Computed values

Calculations on indium(III) antimonide-I (+1.6% [111] uniaxial strain) with CHGNet 0.3.0+D3(BJ) (machine-learned potential) yield a volume of 35.2 Å³/atom. As measured, unstrained InSb (F-43m) has a volume of 33.98 Å³/atom (diffraction).
With GLLB-SC, we obtain for tetragonal thallium indium ditelluride (+4.5% shear deformation between [100] and [001]) a hole mass (harmonic mean over directions) of 0.475 m_e.
With PBE, we obtain for ZrTi3Si4 in Pm (+1.5% shear deformation between [001] and [010]) a mean distance to the nearest neighbour of 2.510 Å, a shortest distance from Zr to its first shell of neighbours of 2.638 Å and a longest distance from Zr to its first shell of neighbours of 2.873 Å.
Calculations on Zr4Fe6AlSb in P-3m1 (spins ferromagnetic) with PBEsol yield a volume of 15.0 Å³/atom.
With PBE, we obtain for PbGe3 in P3m1 a formation energy of 0.20 eV/atom.
Calculations on TaTi3O8 in C222 with SevenNet-0 (machine-learned potential) yield a volume of 12.2 Å³/atom.
With LDA, we obtain for TiVO4 in P21/c (-1.5% biaxial strain in (001), no Poisson relaxation) a density of states within about 0.4 eV of the Fermi level of 0.432 states/eV per atom, a spin polarisation near the Fermi level of 84.50 % and a largest spin moment on one atom of 1.020 μB.
Calculations on SiGe in I-4m2 (-0.8% biaxial strain in the (001) plane) with PBEsol yield a lattice constant a of 3.891 Å, a lattice constant c of 16.72 Å, a density of 3.964 g/cm³, a mean distance to the nearest neighbour of 2.383 Å, a shortest distance from Si to its first shell of neighbours of 2.363 Å and a longest distance from Si to its first shell of neighbours of 2.391 Å.
Calculations on NiCuAl in P3m1 with PET-OMat-S (machine-learned potential) yield a volume of 12.4 Å³/atom.
Calculations on bismuth selenochloride in Pnma with HSE06@PBE yield a calculated band gap of 2.18 eV.
With MACE-MPA-0 (machine-learned potential), we obtain for NaLaBi in I4/mmm an elastic constant C44 of 11.95 GPa.
With r2SCAN, we obtain for Na2H8AsPO10 in Pm (at 6 gigapascals) a longest distance from O to its first shell of neighbours of 1.739 Å and a change in volume of -11.40 %.